Calculated properties

InN in F-43m (+6.75% shear strain between [110] and [001]) was studied in HSE06, where its calculated direct band gap equals 0.357 eV, its strain energy E<sub>s</sub> equals 21.16 meV per atom and its τ equals 6.364 GPa. In experiments on unstrained InN (zincblende, F-43m), the band gap is 0.61 eV (direct).
SrCaIr<sub>3</sub>Rh in R-3m, no. 166 (R-3m order with 25% unlike pairs) was studied in mBEEF, where its electronic DOS in a window of about ±0.4 eV centered on the Fermi energy equals 0.975 states/eV per atom.
Ru<sub>2</sub>CoNiAl<sub>4</sub> in P4mm, no. 99 was studied in PBEsol (remark: without LO-TO splitting), where its maximum zone-center phonon frequency (no LO-TO splitting) equals 394 1/cm.
Within PBEsol, Sn<sub>3</sub>Si<sub>2</sub>GeN<sub>8</sub> in Cm, no. 8 (at 5 GPa) is found to have a calculated band gap of 1.3 eV.
Within CHGNet 0.3.0 (machine-learned potential), diarsenic trioxide (As<sub>2</sub>O<sub>3</sub>) in P6<sub>3</sub>mc, no. 186 (at 12 GPa) is found to have an average volume per atom of 11 Å^3/atom. In experiments on As2O3 (P21/c) at ambient pressure, the volume is 15.41 Å³/atom (diffraction).
Au6Sn2Bi3Sb in Amm2 (-0.8% uniaxial strain along [001]) was studied in PBEsol, where its calculated band gap equals 0.0 eV.
Ba<sub>3</sub>SrPo<sub>4</sub> in Pm-3m, no. 221 was studied in PBEsol, where its ΔE<sub>f</sub> equals -1.5 eV/atom.
orthorhombic silicon disulfide (+1% uniaxial strain along [001]) was studied in LDA, where its calculated band gap equals 2.7 eV.